Nb2SiC (P63/mmc, no. 194) by r2SCAN -> mean atomic volume 13.9 A^3/atom
RbAuTl4 (Pmma) by r2SCAN -> mean atomic volume 31.5 A^3/atom
NiThSi3 (Cmmm, no. 65) by r2SCAN -> ΔHf -0.65 eV atom⁻¹
Nb3TiN4 (Pm-3m, no. 221) by r2SCAN -> shear modulus μ 148 GPa, E 383 GPa
GdLa3O (P4/mmm, no. 123) by r2SCAN -> largest atomic magnetic moment 7.08 Bohr magnetons, saturation magnetisation μ_0M_s 0.00 T, magnitude of the spin polarisation of the Fermi-level density of states 0.00 %, energy by which FM order is favored over the best competing order -51 meV per magnetic atom
Ni5O12As2 (C2/m, no. 12) by r2SCAN -> shear modulus μ 63 GPa, E 162 GPa
AsSeI (P21/c, no. 14) by r2SCAN+rVV10 -> net spin moment 0.00 μ_B/atom
Sn2Fe3 (R-3m, no. 166) by PBEsol -> net spin moment 1.19 μ_B/atom; vs experiment: net moment = 1.26 μB/atom (roughly, at 5 K, by magnetometry, on a single crystal)
CaMoB3 (P21/m) by r2SCAN -> volumetric mass density 4.86 g/cc, formation energy ΔEcp relative to the most competing phases 4 meV per atom, crystal binding energy relative to isolated atoms 5.70 eV atom⁻¹, DOS at the Fermi level 0.24 per eV per atom
Ru2Ba2O7 (Fd-3m, no. 227) by r2SCAN -> ΔHf -1.74 eV atom⁻¹
BeHg2Te3 (Imm2, no. 44), (312) facet by r2SCAN -> surface energy γ 0.20 J/m^2
hexagonal dicobalt germanide (P63/mmc, no. 194), (0001) facet by r2SCAN -> surface energy γ 1.15 J/m^2
Ba2OI2 (Ibam, no. 72) by diffusion Monte Carlo on cohesion (with LDA's fixed nodes) -> cohesive energy E_coh from diffusion quantum Monte Carlo 4.36 eV atom⁻¹
MnCrZr (Pm, no. 6), (001) facet by r2SCAN -> surface energy γ 1.90 J/m^2
CaMgB2O5 (P21/c) by r2SCAN -> net spin moment 0.00 μ_B/atom
Bi2BeTi6 (P-62m, no. 189) by r2SCAN -> mean atomic volume 18.2 A^3/atom
Mg6Ge2Si (Immm, no. 71), (110) facet by r2SCAN -> surface energy γ 0.66 J/m^2
Be2Ge2As3P (C2, no. 5) by DD-RSH-CAM with spin-orbit coupling -> computed band gap Eg 1.25 eV
GaFeBi2O6 (R3, no. 146) by r2SCAN -> volumetric mass density 8.58 g/cc, crystal binding energy relative to isolated atoms 4.46 eV atom⁻¹
InBiO4 (Cmmm, no. 65) by r2SCANh -> net spin moment 0.00 μ_B/atom
Nb2LiO5 (Cmcm, no. 63), (110) facet by r2SCAN -> vacuum work function 3.04 eV
Pt3Te2 (R32, no. 155) by r2SCAN+rVV10 -> ΔHf -0.24 eV atom⁻¹
Si(CN2)2 (silicon dicarbodiimide) (Pn-3m, no. 224) by diffusion Monte Carlo on cohesion (with LDA's fixed nodes, against r2SCAN) -> ΔE_coh (DMC − DFT) -0.04 eV atom⁻¹
Y2TeS (R3m) by r2SCAN -> ΔHf -1.93 eV atom⁻¹